| compound | space group | system | theory | remark | result | observed |
|---|---|---|---|---|---|---|
| Ga5Co | I4/mcm | V(Co)^{×}, 24-atom cell, Co-rich | DFT-PBEsol | - | energy of formation 1.65 eV | - |
| Sn2Cu4Sc3 | P31m | Fe(Cu) (9-fold site), 1 in 12 | DFT-PBEsol | - | density of electronic states g(E) within roughly 0.4 eV on either side of the Fermi level 0.671 states/eV per atom; spin polarization around the Fermi energy -10.26 %; net μ_spin per cell 2.76 μ_B; largest on-site spin moment 2.195 μ_B | - |
| AlCsCl4(100) slab | Pnma | 11.6 Å film | DFT-r2SCAN | - | surface energy 0.11 J/m^2 | - |
| Ga9ZnMg2 | P4/mmm | Sn(Ga) (site 3 of 4), 1 in 18 | DFT-HSE06 | doubtful: it includes the strain energy of another functional's geometry | energy of substitution 0.23 eV | - |
| CsBrCl2 | P6_3/mmc | - | HSE06+BSE | - | exciton binding energy (lowest direct state) 3.159 eV | - |
| AsSeCl | P2_1/m | sheet, 2 layers | DFT (LDA) | - | theoretical band gap 1.06 eV | - |
| SnGaHf4N2 | P-6m2 | - | r2SCAN+SOC | doubtful: it includes the strain energy of another functional's geometry | formation enthalpy -1.15 eV/atom | - |
| CoIr2Mo | Amm2 | Fe(Ir) (site 2 of 3), 1 in 16 | HSE03 | - | density of electronic states g(E) within roughly 0.4 eV on either side of the Fermi level 0.477 states/eV per atom; spin polarization around the Fermi energy 10.19 %; net μ_spin per cell 14.81 μ_B; largest on-site spin moment 2.867 μ_B | - |
| Mg4Rh2PtAu | R-3m | (10-10) surface, 5.1 Å film | BEEF-vdW | - | density of electronic states g(E) within roughly 0.2 eV on either side of the Fermi level 0.521 states/eV per atom | - |
| InY3N2 | P6_3/mmc | Ti(Y) (3-fold site), 1 in 18 | DFT-PBEsol | - | energy of substitution 0.29 eV | - |
| CuGaSnSe4 | I-4 | neutral Ga-on-Sn antisite, 35-atom cell, from the pure elements | PET-OMAD-S (machine-learned potential) | - | energy of formation -0.40 eV | - |
| Mg4PtPdGe2 | P-6m2 | (11-20) surface, 8.8 Å film | DFT-HSE06 | - | theoretical band gap 0.00 eV | - |
| IrRu3Hf4(100) slab | I4/mmm | 11.4 Å film | HISS | - | work function 4.51 eV | - |
| Al2Y6O | Fm-3m | Ge(Al), 25% Ge | DFT-r2SCAN | - | density of electronic states g(E) within roughly 0.4 eV on either side of the Fermi level 0.910 states/eV per atom | - |
| SnSc5Te5(100) slab | C2/m | 18.4 Å film | DFT-r2SCAN | - | density of electronic states g(E) within roughly 0.2 eV on either side of the Fermi level 0.404 states/eV per atom | - |
| TaN | P-62m | - | PET-OMat-S (machine-learned potential) | - | V/N 11.6 Å3/atom | volume = 11.34 Å³/atom (diffraction) |